Calculated properties

GGA-PBEsol predicts that ordered Zn1.5Cd0.5SnO4 (Pm) has a volume of 12.0 Å³/atom.
When CuAlS2 (I-42d) is measured, the volume is 18.57 Å³/atom (diffraction). GGA-PBE predicts that chalcopyrite copper aluminium disulphide has a volume of 18.7 Å³/atom.
GGA-PBEsol gives In2AlAs3 (Cm) a volume of 26.2 Å³/atom.
MACE-MPA-0 (machine-learned potential) predicts that Tl3Cl2I (P-6m2) has a volume of 38.4 Å³/atom.
PET-OMat-S (machine-learned potential) gives YAl4N5 (C2/m) a volume of 9.9 Å³/atom.
GGA-PBEsol predicts that SrCaAsH (Pmmm) has a volume of 23.5 Å³/atom.
GGA-PBEsol gives BaFe2PAs (I4mm) a volume of 18.2 Å³/atom.
Experimentally, PbS (Fm-3m) has a volume of 26.06 Å³/atom (250 K, diffraction). r²SCAN predicts that galena (PbS) (Fm-3m) has a volume of 26.7 Å³/atom.
GGA-PBE predicts that ordered CuAl0.5In0.5Se2 (I-4) has a volume of 23.8 Å³/atom.
In experiments on CuFeSe2 (P-42c), the volume is 21.12 Å³/atom (diffraction). MACE-MPA-0 (machine-learned potential) predicts that copper iron diselenide (CuFeSe2) (P3m1) has a volume of 21.4 Å³/atom.
Experiment gives C (P63/mmc) a volume of 8.82 Å³/atom (diffraction). DFT-LDA gives graphite (C) (P63/mmc) a volume of 8.5 Å³/atom.
PBE+D3(BJ) predicts that CdAsTe3 (C2/m) has a volume of 30.9 Å³/atom.
GGA-PBEsol gives NiAl3 (R-3m) a volume of 14.2 Å³/atom.
GGA-PBEsol gives CoNiGeSi (Pmc2_1) a volume of 12.3 Å³/atom.
PET-OMat-S (machine-learned potential) gives LiCaMg3B3N6 (R-3m) a volume of 10.9 Å³/atom.
Experiment gives SiC (R3m) a volume of 10.33 Å³/atom (diffraction). GGA-PBEsol predicts that carborundum (SiC) (P3m1) has a volume of 10.8 Å³/atom.
As measured, Ru (P63/mmc) has a volume of 13.57 Å³/atom (diffraction). RPBE gives hcp elemental ruthenium (P6_3/mmc) a volume of 14.0 Å³/atom.
SevenNet-0 (machine-learned potential) gives Pb2NbTiO6 (Pmm2) a volume of 13.4 Å³/atom.
MACE-MPA-0 (machine-learned potential) predicts that ZrVCo2Si2 (Pmn21) has a volume of 13.5 Å³/atom.
DFT-LDA predicts that TiSnSe4 (C2/m) has a volume of 22.6 Å³/atom.
WC gives Pd4Si3Ge (Pm) a volume of 15.1 Å³/atom.
GGA-PBE predicts that ScGa3O6 (R3) has a volume of 10.6 Å³/atom.
GGA-PBEsol gives spinel magnesium gallium oxide (Fd-3m) a volume of 10.6 Å³/atom.
PET-OMAD-S (machine-learned potential) predicts that Hf2TiN3 (P-3m1) has a volume of 10.7 Å³/atom.
GGA-PBEsol predicts that PdPtCu6 (Fm-3m) has a volume of 12.2 Å³/atom.
In the lab, SiO2 (P41212) shows a volume of 14.36 Å³/atom (301 K, diffraction). SevenNet-l3i5 (machine-learned potential) gives alpha-cristobalite silicon(IV) oxide (P4_12_12) a volume of 15.4 Å³/atom.
Experimentally, CdSe (P63mc) has a volume of 28.05 Å³/atom (diffraction). Stillinger-Weber (force field) gives zinc-blende cadmium(II) selenide (F-43m) a volume of 27.7 Å³/atom.
Stillinger-Weber (force field) gives ordered Cd0.2Zn0.8Se (I-4m2) a volume of 23.7 Å³/atom.
PBEsol+D3 predicts that CsK3Na4Se4 (P-43m) has a volume of 32.9 Å³/atom.
When Pd (Fm-3m) is measured, the volume is 14.71 Å³/atom (diffraction). MEAM (force field) gives fcc palladium a volume of 14.7 Å³/atom.
PET-OMat-S+D3(BJ) (machine-learned potential) gives ordered In0.25Ga0.25Al0.5As0.5Sb0.5 (Pm) a volume of 27.3 Å³/atom.
GGA-PBE predicts that Zr4PtPd3Si3Ge (Pm) has a volume of 16.8 Å³/atom.